When Mg₂MnCl₆ (C2/m) (magnetic moments reversed on every other (110) plane) is calculated with rMS-RPBEl, the largest spin moment on one atom is 4.517 μB. We ran r2SCAN+D3(BJ) on urea (CH₄N₂O) (P-42₁m) (at p = 2 GPa) and found that its hole mass (harmonic mean over directions) is 4.460 m_e. We ran LDA on Mg2FeO4 (Cmmm) (spins 120° spiral) and found that its calculated band gap is 0.00 eV. When Nb₂TaVGe₂ (Immm) is calculated with MACE-MPA-0 (machine-learned potential), the bulk modulus is 175 GPa. When Hf₁₁Ru (Immm) is calculated with r²SCAN, the longest distance from Ru to its first shell of neighbours is 2.902 Å. When Pb₂CdSnS₄ (R3m) (lattice parameters set to Pb₂CdSnSe₄ values) is calculated with PBEsol, the hole mass (harmonic mean over directions) is 0.707 m_e. When stannite-type copper cadmium tin selenide (under uniaxial strain of -3% in the [100] direction) is calculated with HSE06, the calculated band gap is 0.59 eV. Measurements on unstrained Cu2CdSnSe4 (tetragonal, I-42m) find a band gap of 0.96 eV. We ran MACE-MPA-0 (machine-learned potential) on In₄AlSb₄As (I-4m2) and found that its volume is 33.4 Å³ per atom. We ran r²SCAN on Mg₆TiO₈ (Fm-3m) (under uniaxial strain of +1% in the [001] direction) (remark: without LO-TO splitting) and found that its top optical phonon is 670 cm⁻¹. We ran TASK on TaNbReS₆ (Cm) and found that its density of states within about 0.2 eV of the Fermi level is 0.195 states/eV per atom. We ran r²SCAN on A15 Mo₃Sn and found that its lattice constant a is 5.098 Å, its density is 10.19 g/cm³ and its mean distance to the nearest neighbour is 2.624 Å. As measured, it has a = 5.09 Å (A15). We ran PET-MAD-S 1.6 (machine-learned potential) on MgCu2SiSSe3 (Cm) (-0.8% biaxial strain in the (001) plane) and found that its volume is 20.9 Å³ per atom. We ran WC on Sc₃Sn (Pm-3m) and found that its density of states within about 0.2 eV of the Fermi level is 2.053 states/eV per atom and its mean Fermi velocity is 1.890 10⁵ m/s. We ran rMS-RPBEl on AgMnS2 (P63/mmc) and found that its volume is 18.0 Å³ per atom. When Ag₂FeCuP₂O₈ (P-4) (under uniaxial strain of +1.5% in the [001] direction) is calculated with HSE06 (remark: doubtful: it relaxed to a cell whose proportions differ from the given one's by over 8%), the largest spin moment on one atom is 3.538 μB, the energy relative to the unstrained cell is 0.190 meV/atom and the uniaxial stress, positive in tension is 0.271 GPa. We ran PBEsol on UPdAs₂ (P4/nmm) and found that its density of states within about 0.2 eV of the Fermi level is 1.454 states/eV per atom, its spin polarisation near the Fermi level is 77.02 %, its shear modulus (Hill average) is 63.42 GPa, its Young's modulus (Hill average) is 164.1 GPa, its elastic constant C11 is 206.9 GPa and its elastic constant C12 is 127.6 GPa. When Rb₃ClBr₂ (P-3m1) is calculated with SCAN+rVV10, the energy of formation is -2.16 eV per atom. We ran rev-vdW-DF2 on AgGaP₂Se₆ (P-31c) (-0.5% equibiaxial strain in (0001)) and found that its mean electron mass is 0.17 electron masses. We ran PBEsol on ZnCdHg4S2Se4 (Cm) and found that its volume is 26.4 Å³ per atom. We ran r2SCAN+D3(BJ) on C₅H₆N₂S₄ (P-1) (at p = 6 GPa) and found that its volume is 10.1 Å³ per atom. We ran r²SCAN on Lu3PdNi2 (P4/mmm) and found that its calculated band gap is 0.00 eV. When C₁₃H₁₆Ru (P-1) (at p = 8 GPa) is calculated with rev-vdW-DF2, the volume is 6.6 Å³ per atom. When C13H16Ru (P-1) at ambient pressure is measured, the volume is 8.54 Å³/atom (100 K, diffraction). We ran MACE-MPA-0 (machine-learned potential) on RuAgCu₂ (P2/m) and found that its bulk modulus is 148 GPa. We ran PBEsol on Pb₄SnS₄Te (I4mm) and found that its energy of formation is -0.45 eV per atom.